Simulation summary

Zr2CO in R3m, No. 160 by HSE06 -> theoretical energy gap 0.00 eV
AgScO2 in R-3m, No. 166 by HSE06 -> theoretical energy gap 0.00 eV [measured: optical gap = 3.8 eV (powder, diffuse reflectance)]
MgHg2ZnTe4 in R3m, No. 160 by r2SCAN -> theoretical energy gap 0.51 eV
NbVN2 in Imm2, No. 44, +1.2% uniaxial strain parallel to [001] by PBEsol+DMFT -> theoretical energy gap 0.00 eV